Simulation summary

At the MACE-MPA-0+D3(BJ) (machine-learned potential) level, AlGaO3 [Cm] (remark: without LO-TO splitting) shows a highest zone-center phonon frequency of 768 cm⁻¹.

At the DFT-PBE level, La<sub>2</sub>Lu<sub>2</sub>Sn<sub>3</sub> [P-6m2, hexagonal] (at 1.5 GPa) shows a lattice constant a of 4.909 Å, a lattice constant c of 12.22 Å, a density of 6.405 g/cm³, a mean distance to the nearest neighbour of 3.063 Å and a mean distance from the Sn site to its first shell of neighbours of 3.005 Å.

According to r2SCAN+D3(BJ), In<sub>4</sub>Ga<sub>4</sub>SSe<sub>7</sub> [Pm, monoclinic] (+1.2% uniaxial strain along [010]) has a longest distance from In to its first shell of neighbours of 2.617 Å and a mean transverse strain of -0.293 %.

At the HSE06@PBE level, ordered Ga<sub>0.5</sub>Al<sub>0.5</sub>N [P3m1, trigonal] (-3.6% biaxial strain in the (0001) plane) shows a calculated smallest direct gap of 3.940 eV.

At the GW (G0W0 from PBE) level, cubic perovskite LaAlO<sub>3</sub> (+4.5% biaxial strain in the (111) plane, other dimensions held) shows a calculated band gap of 4.36 eV. In the lab, unstrained LaAlO3 (perovskite) shows a band gap of 5.6 eV (d-state bandgap).

At the DFT-PBE level, ordered Hg<sub>0.5</sub>Zn<sub>0.5</sub>Te [P3m1, trigonal] (+1% uniaxial strain along [0001]) (remark: without LO-TO splitting) shows a highest zone-center phonon frequency of 167 cm⁻¹.

According to DFT (r2SCAN), WMo7N8 [P3m1] (+0.5% biaxial strain in the (0001) plane) has a volume of 10.1 Å³ per atom.

At the hybrid DFT (HSE06) level, ZnSnSeTe [P-6m2] shows a calculated band gap of 0.76 eV.

At the DFT-PBEsol level, ordered W<sub>0.5</sub>Mo<sub>0.5</sub>C [P6<sub>3</sub>/mmc, hexagonal] (-0.75% biaxial strain in the (0001) plane) shows a strain normal to the (0001) plane of 0.335 %.

At the DFT-PBE level, Ag3Cu3Sn2 [Pm] (+2% biaxial strain in the (100) plane, other dimensions held) shows a density of states within about 0.2 eV of the Fermi level of 0.298 states/eV per atom, an energy relative to the unstrained cell of 7.523 meV/atom and a mean in-plane stress, positive in tension of 3.491 GPa.

At the optB88-vdW level, ordered Mg<sub>0.5</sub>Zn<sub>0.5</sub>O [P3m1, trigonal] shows a volume of 12.2 Å³ per atom.

According to PET-OMAD-S (machine-learned potential), LiIn [Fd-3m, cubic] has a formation energy of -0.31 eV per atom.

At the DFT-PBEsol level, B<sub>7</sub>N<sub>4</sub>P<sub>3</sub> [R3m, rhombohedral] (-1.5% biaxial strain in the (0001) plane) shows a volume of 8.0 Å³ per atom.

At the PET-OMAD-S (machine-learned potential) level, ordered Ge<sub>0.75</sub>Si<sub>0.25</sub> [P3m1, trigonal] (+1.2% uniaxial strain along [1-100]) shows a volume of 22.1 Å³ per atom.

At the RPBE level, Mn<sub>6</sub>AgZnN<sub>2</sub> [P4/mmm, tetragonal] (+1% uniaxial strain along [110]) shows a net magnetic moment of 1.08 μB per atom.

At the LDA (VWN) level, LuNbO<sub>4</sub> [P2<sub>1</sub>, monoclinic] shows a calculated band gap of 2.75 eV.

At the DFT (r2SCAN) level, W<sub>2</sub>MoV<sub>3</sub>Si<sub>3</sub> [I4mm, tetragonal] shows a density of 9.318 g/cm³, a mean distance to the nearest neighbour of 2.609 Å, a lattice constant a of 3.170 Å, a lattice constant c of 24.86 Å and a mean distance from the V site to its 10 nearest neighbours of 2.694 Å.

According to MACE-MPA-0 (machine-learned potential), CuSbSe<sub>2</sub> [R3m, rhombohedral] (at 1 GPa) has a volume of 26.2 Å³ per atom.

At the DFT-PBE level, Ga7PAs6 [R3m] (-1.2% biaxial strain in the (0001) plane) shows a lattice constant a of 3.992 Å, a lattice constant c of 69.61 Å, a density of 5.024 g/cm³, a mean distance to the nearest neighbour of 2.447 Å, a shortest distance from Ga to its first shell of neighbours of 2.388 Å and a longest distance from Ga to its first shell of neighbours of 2.489 Å.

At the DFT-PBE level, B1 NbC shows a bulk modulus of 303 GPa. In experiments on NbC (Fm-3m), the bulk modulus is 296 GPa.

At the DFT-PBE level, FeNi [R-3m, rhombohedral] shows a density of 8.341 g/cm³, a mean distance to the nearest neighbour of 2.523 Å, a lattice constant a of 2.523 Å, a lattice constant c of 12.41 Å and a shortest distance from Ni to another atom of 2.523 Å. Experimentally, FeNi (tetrataenite, P4/mmm) has a density of 8.28 g/cm³.

According to PET-OMat-S (machine-learned potential), L12 NbRh<sub>3</sub> (remark: without LO-TO splitting) has a highest zone-center phonon frequency of 205 cm⁻¹.

At the DFT (LDA) level, Li<sub>2</sub>PdH<sub>2</sub> [I4/mmm, tetragonal] shows a density of states within about 0.2 eV of the Fermi level of 0.093 states/eV per atom.

According to DFT-PBE, Cu3Au-type CdPt<sub>3</sub> has a volume of 16.5 Å³ per atom.

According to DFT-PBE, L21 MnCo<sub>2</sub>Ge has a lattice constant a of 5.732 Å, a density of 8.655 g/cm³ and a mean distance to the nearest neighbour of 2.482 Å. In the lab, MnCo2Ge (Fm-3m) shows a = 5.748 Å.

According to DFT-PBE, Rb<sub>2</sub>PdC<sub>2</sub> [P-3m1, trigonal] (remark: without LO-TO splitting) has a highest zone-center phonon frequency of 1827 cm⁻¹. In the lab, it shows a highest zone-centre phonon of 1842 cm⁻¹ (powder, Raman).

According to DFT-PBE, ZrSiC<sub>2</sub> [P3m1, trigonal] (P3m1 order with 38% unlike pairs) has a density of 4.421 g/cm³, a mean distance to the nearest neighbour of 1.981 Å, a lattice constant a of 3.345 Å and a lattice constant c of 22.23 Å.

At the optB88-vdW level, K<sub>4</sub>Li<sub>2</sub>AsP [Amm2, orthorhombic] (+3% biaxial strain in the (001) plane) shows an energy relative to the unstrained cell of 5.853 meV/atom and a mean in-plane stress, positive in tension of 0.995 GPa.

At the DFT-PBE level, 4H-SiC (started as P63mc (form 1)) shows an energy relative to the R3m structure of 0.01 meV/atom.

At the optB88-vdW level, beta-Ti shows a volume of 17.0 Å³ per atom. Experiment gives it a volume of 17.68 Å³/atom (298 K, diffraction).

According to PET-OMat-S (machine-learned potential), ZrPd<sub>5</sub> [F-43m, cubic] has a formation energy of -0.41 eV per atom.

According to vdW-DF-cx, HfSnS<sub>4</sub> [P-3m1, trigonal] (+1.2% biaxial strain in the (0001) plane) has a volume of 22.6 Å³ per atom.